Simulation summary

We ran optB88-vdW on hexagonal LiO in P-6m2 and found that its calculated band gap is 1.53 eV. As measured, LiO (P63/mmc) has an optical gap of 3.0 eV (powder, 295 K, UV/Vis diffuse reflectance).
We ran r2SCAN on P substituting for S (10-fold site) in Sr2Bi2O2S3 in C2/m (1 in 9) and found that its lattice constant a is 13.14 Å, its lattice constant b is 3.972 Å, its lattice constant c is 9.533 Å, its mean distance from the doped site to its 10 nearest neighbours is 3.144 Å and its change in volume per atom is -0.197 %.